| crystal | symmetry | system | measured | method | remark | highest phonon wavenumber at q = 0 (without LO–TO splitting) [cm-1] |
|---|---|---|---|---|---|---|
| NiFe5 | P4/mmm | - | - | PET-OMat-S (machine-learned potential) | not the ground state; without LO-TO splitting | 308 |
| zinc metavanadate | Amm2 | 8 GPa | ZnV2O6 (C2/m) at ambient pressure: highest zone-centre phonon 914 cm⁻¹ (powder, Raman) | DFT (r2SCAN) | without LO-TO splitting | 1079 |